| Formula | Space group | System | expt. | Method | Share of the lattice thermal conductivity that is tunnelling between modes at 300 K by the Boltzmann equation in a learned potential [%] | Share of the heat-carrying phonons' scattering that is by four-phonon collisions at 300 K by the Boltzmann equation in a learned potential [%] | Free path beyond which half of the heat is carried at 300 K by the Boltzmann equation in a learned potential [nm] | Lattice thermal conductivity along a at 300 K by the Boltzmann equation in a learned potential [W/(m K)] | Lattice thermal conductivity along b at 300 K by the Boltzmann equation in a learned potential [W/(m K)] | Lattice thermal conductivity along c at 300 K by the Boltzmann equation in a learned potential [W/(m K)] |
|---|---|---|---|---|---|---|---|---|---|---|
| ordered SnTe0.875S0.125 | R3m | temperature: 300 | - | Boltzmann equation in PET-MAD, on a structure that the potential relaxed and DFT didn't | 33.27 | 19.7 | 4.8 | 1.19 | 1.19 | 1.15 |
| scandium sulfide (Sc2S3) | Fddd | temperature: 300 | - | Boltzmann equation in PET-MAD, on a structure that the potential relaxed and DFT didn't | 7.04 | 3.5 | 46.5 | 4.93 | 5.86 | 5.74 |
| ordered Hg0.2Cd0.8S | R3m | temperature: 300 | - | Boltzmann equation in PET-MAD, on a structure that the potential relaxed and DFT didn't | 5.78 | 27.9 | 18.6 | 2.97 | 2.97 | 1.39 |
| AlGeO3 | P-31m | temperature: 300 | - | Boltzmann equation in PET-MAD, on a structure that the potential relaxed and DFT didn't | 1.08 | 2.0 | 234.2 | 51.30 | 51.30 | 23.47 |
| copper gallium telluride (CuGaTe2) | I-42d | temperature: 300 | thermal conductivity 7.4 W/(m K) (300 K), thermal conductivity 0.064 W/(cm K), or 6.4 W/(m K) (chalcopyrite) | Boltzmann equation in PET-MAD, on a structure that the potential relaxed and DFT didn't | 1.12 | 15.3 | 190.8 | 12.25 | 12.25 | 12.14 |
| silver indium selenide (AgIn5Se8) | P-42m | temperature: 300 | - | Boltzmann equation in PET-MAD, on a structure that the potential relaxed and DFT didn't | 5.99 | 20.4 | 44.3 | 2.43 | 2.43 | 1.02 |
| LaSiBO5 | P31 | temperature: 300 | - | Boltzmann equation in PET-MAD, on a structure that the potential relaxed and DFT didn't | 13.45 | 5.0 | 13.7 | 2.22 | 2.22 | 4.29 |
| gallium selenide (GaSe) | P63mc | temperature: 300, grain: 20 | GaSe (P-6m2): thermal conductivity 2 W/(m K) (single crystal, along c, 300 K, read from curves of Guseinov & Rasulov 1966); GaSe (phase not stated): thermal conductivity 9 W/(m K) (in the basal plane) | Boltzmann equation in PET-MAD, on a structure that the potential relaxed and DFT didn't | 0.00 | 8.0 | 169.5 | 30.16 | 30.16 | 1.28 |